DD-r2SCANH with spin-orbit coupling run on NaTi2(AsO4)3 (R-3c, rhombohedral) finished: calculated VBM–CBM gap = 5.64 eV
HSE06 run on Ca2RhNbO6 (P21/c) finished: calculated VBM–CBM gap = 2.72 eV
HSE06 run on GaSiTe (R-3m, rhombohedral) finished: calculated VBM–CBM gap = 1.18 eV
r2SCAN+rVV10 run on CsZnAlF6 (Imma) finished: calculated VBM–CBM gap = 5.84 eV
HSE06 with spin-orbit coupling run on W3SeS5 (Cmc2_1, orthorhombic) finished: calculated VBM–CBM gap = 1.44 eV
HSE06 run on Cu3Nb7O19 (P6_3/m, hexagonal) finished: calculated VBM–CBM gap = 1.70 eV
r2SCAN+rVV10 run on Cs2AgAs (Cmcm, orthorhombic) finished: calculated VBM–CBM gap = 1.21 eV
r2SCAN run on Zr7Co4ZnAs8 (P3m1, trigonal) finished: calculated VBM–CBM gap = 0.00 eV
HSE06 run on V2O5 (C2/m, monoclinic) finished: calculated VBM–CBM gap = 3.83 eV [measured: V2O5 (layered bulk V2O5, Pmmn): optical gap = 2.35 eV (optical measurement from earlier literature)]
HSE06 run on GaN (P42/mnm) finished: calculated VBM–CBM gap = 3.19 eV [measured: GaN (P63mc): band gap = 3.34 eV]
HSE06 run on BeSiN2 (I-42d) finished: calculated VBM–CBM gap = 6.28 eV
r2SCAN run on valentinite (Sb2O3) finished: calculated VBM–CBM gap = 2.66 eV [measured: optical gap = 3.32 eV (taking the transition as direct, at an unstated temperature, by diffuse reflectance, on a powder)]
r2SCAN run on LiMgInTe3 (Cc, monoclinic) finished: calculated VBM–CBM gap = 2.08 eV
HSE06 run on Li2GdScNb20O32 (P1, triclinic) finished: calculated VBM–CBM gap = 1.04 eV
GW (G0W0@r2SCAN) run on Ta2Mo2O11 (R-3m) finished: calculated VBM–CBM gap = 4.57 eV
HSE06 run on KInGe4Se9S (C2, monoclinic) finished: calculated VBM–CBM gap = 2.71 eV
r2SCAN+rVV10 run on Nb4SiSe8 (P6_3mc, hexagonal) finished: calculated VBM–CBM gap = 0.00 eV
DD-RSH-CAM with spin-orbit coupling run on Be5Al6Ge5As16 (P-4, tetragonal) finished: calculated VBM–CBM gap = 0.88 eV
HSE06 run on Li2ZnGeSe2S2 (C2, monoclinic) finished: calculated VBM–CBM gap = 3.34 eV
HSE06 run on UAl2Si (P4/mmm) finished: calculated VBM–CBM gap = 0.00 eV
HSE06 run on Li18CaMg2Hf6Zr6N24 (P-3m1, trigonal) finished: calculated VBM–CBM gap = 2.00 eV
HSE06 run on Al5O6(AsO4) (P2/m) finished: calculated VBM–CBM gap = 5.33 eV
HSE06 run on Ag3SbO4 (P4_122, tetragonal) finished: calculated VBM–CBM gap = 1.07 eV
HSE06 run on MoHg7SbP12 (P-3, trigonal) finished: calculated VBM–CBM gap = 0.14 eV
HSE06 run on SrNdAlGeO6 (P4/n, tetragonal) (remark: 4f levels left out) finished: calculated VBM–CBM gap = 5.40 eV
HSE06 run on Ge9Se2 (P-3m1) finished: calculated VBM–CBM gap = 0.64 eV
r2SCANh run on CaBe8N6 (C2/m, monoclinic) finished: calculated VBM–CBM gap = 3.75 eV
DD-r2SCANH with spin-orbit coupling run on V2W2O11 (P-1, triclinic) finished: calculated VBM–CBM gap = 2.77 eV
HSE06 run on monoclinic BaCO3 (P2_1/m, monoclinic) finished: calculated VBM–CBM gap = 6.29 eV
LDA run on TiAl2Ge (I-4m2) finished: calculated VBM–CBM gap = 0.00 eV
r2SCAN run on MgPt (P2_13, cubic) finished: calculated VBM–CBM gap = 0.00 eV
r2SCAN run on CdNiGe2O6 (C2/c, monoclinic) finished: calculated VBM–CBM gap = 1.79 eV